DFT results

[LAK] perovskite-type Sc3InB, at 3 GPa: V/N = 20.5 A^3/atom; vs measured: Sc3InB (Pm-3m) at ambient pressure: volume = 18.96 Å³/atom (diffraction)